Computed values

[optB86b-vdW] Sn4C2AsSe in P-6m2: calculated band gap = 0.00 eV
[r²SCAN] MoTaY₂CSi₂ in Cm, on the lattice of Y2CrMoCSi2: ⟨d_NN⟩ = 2.247 Å, avg. 1NN shell distance (Ta site) = 2.001 Å
[PET-OMAD-S (machine-learned potential)] AgAuC₄N₄ in P2/c (remark: doubtful: it relaxed to a cell whose proportions differ from the given one's by over 8%): ΔH_f = 0.59 eV per atom
[r²SCAN] Al₃Ni in Pmmm: longest Ni–X distance (X = first-shell neighbor) = 2.783 Å
[MACE-MPA-0 (machine-learned potential)] KScS₂O₈ in C2/m: volume per atom = 15.6 Å^3/atom
[r²SCAN] TiPbGe₂O₇ in C2: volume per atom = 12.9 Å^3/atom
[LDA] NbTaTiN₃ in P3m1, at 3 GPa: electronic DOS in a window of about ±0.2 eV centered on the Fermi energy = 0.438 states/eV per atom
[r²SCAN] Ga₅InB₂As₈ in R3m: length of lattice vector a = 3.901 Å, unit cell dimension c = 77.20 Å, ρ_calc = 5.309 g/cc, ⟨d_NN⟩ = 2.327 Å
[r²SCAN] RuUB₄ in Cmmm, +3% uniaxial strain along [001]: calculated band gap = 0.00 eV
[MACE-MPA-0 (machine-learned potential)] VKF₂Cl₂ in P4/mmm: volume per atom = 22.1 Å^3/atom
[PBEsol] Hg₂SnZn₃S₆ in P1: calculated minimum direct band gap = 1.227 eV
[HSE06] RhMnAsO in Pmmn, spins up-up-down-down: calculated band gap = 0.00 eV
[PBEsol] CdH₁₂TeO₉ in R3, at 3 GPa: volume per atom = 8.6 Å^3/atom
[TPSSh] Cd₅MgS₃Te₃ in P3m1, on the lattice of MgZn5S3Te3: calculated minimum direct band gap = 0.912 eV
[PBEsol] NiNb₂Sb in P2₁/m: volume per atom = 16.9 Å^3/atom
[r²SCAN] VNb₆ in R3̄, +1.5% biaxial strain in the (0001) plane: perpendicular strain ε_⊥ along the (0001) normal = -2.291 %
[r²SCAN] Rb2TeCl4Br2 in I4/mmm, +1.6% uniaxial strain along [110]: volume per atom = 32.3 Å^3/atom
[SOGGA] As₄SO₇ in P1̄, at 4.5 GPa: electron effective mass m* = 1.04 m_e
[mBJ] CuV2O6 in P-1, -2.4% biaxial strain in the (001) plane: maximum site-projected spin moment = 0.796 μB [measured: CuV2O6 (P-1): ordered moment 0.72 μB (for Cu, assuming one of two possible magnetic structures, extrapolated to 0 K, by neutron diffraction, on a powder)]
[r2SCAN-L] Ga₄BAs₂Sb₃ in Imm2: orientationally averaged effective hole mass (harmonic average) = 0.080 m_e
[r²SCAN] CdSnMg₂Se₄ in C2/m, -0.75% biaxial strain in the (010) plane: energy relative to the unstrained structure = 1.025 meV/atom, mean biaxial stress (tension positive) = -0.894 GPa
[HSE06] BiSnInMg in P4mm: calculated band gap = 0.00 eV
[r²SCAN] CoIr₂Mo in Ama2, +2% uniaxial strain along [100]: magnetic moment = 0.34 μ_B/atom
[HSE06] HfTi3O8 in R-3m: calculated band gap = 2.90 eV